PtMn2Cr in Fm-3m, #225, cell parameters taken from CrMn2Co; PET-OMat-S (machine-learned potential); elastic constant C11: 268.5 GPa; elastic constant C12: 403.4 GPa; elastic constant C44: 126.9 GPa
Ge2Bi2Te5 in Cm, #8, +0.8% isotropic strain within the (100) plane; DFT-HSE06; calculated smallest direct gap: 0.574 eV; energy relative to the unstrained cell: 1.047 meV/atom; mean in-plane stress, positive in tension: 0.677 GPa
Cd2Ge3O8 in C2/m, #12, +2.4% [100] uniaxial strain; TASK; mean electron mass: 0.30 electron masses
NbHfF6 in Fm-3m, #225; WC (remark: doubtful: a missing or small moment may come from starting with too little spin, or none); volume: 17.5 Å³ per atom
WZr3Ta4 in P4/mmm, #123; PET-OMAD-S (machine-learned potential) (remark: without LO-TO splitting); top optical phonon: 182 cm⁻¹
sulfur dioxide in Fdd2, #43; DFT-PBEsol; volume: 20.6 Å³ per atom [observed: SO2 (Aea2): volume = 18.45 Å³/atom (143 K, diffraction)]
Ga4Ru5Mn in P4/mmm, #123; DFT-r2SCAN; density of states within about 0.2 eV of the Fermi level: 0.652 states/eV per atom; spin polarisation near the Fermi level: 33.52 %; shear modulus (Hill average): 111.2 GPa; Young's modulus (Hill average): 285.7 GPa; elastic constant C11: 336.4 GPa; elastic constant C12: 160.8 GPa
AgCd5 in I4/mcm; DFT-r2SCAN; density: 8.429 g/cm³; mean distance to the nearest neighbour: 2.855 Å; lattice constant a: 6.948 Å; lattice constant c: 10.94 Å; mean distance from the Cd site to its first shell of neighbours: 3.038 Å
carbon diselenide in Cmce, #64, 0.5 GPa; r2SCAN+D3(BJ); calculated smallest direct gap: 2.181 eV
SnGeS4 in P-42c, #112; DFT-r2SCAN; bulk modulus: 29 GPa
CuRuTaMg in F-43m, #216; vdW-DF3-opt2; calculated band gap: 0.00 eV
Ta2WMoSe8 in P-6m2, +1.6% uniaxial strain along [11-20]; DFT (LDA); density of states within about 0.4 eV of the Fermi level: 0.360 states/eV per atom
ScInGe2O7 in C2/m, #12, C2 chemical order, 67% hetero-pairs; DFT-HSE06; volume: 12.7 Å³ per atom
FeCo2Pt5 in Cmmm; DFT-HSE06; calculated band gap: 0.00 eV
Ag2Si3 in P-3m1; MGGAC; density of states within about 0.2 eV of the Fermi level: 0.267 states/eV per atom
Hg5S2SeTe2 in C2/m, #12; DFT-PBEsol; density of states within about 0.2 eV of the Fermi level: 0.404 states/eV per atom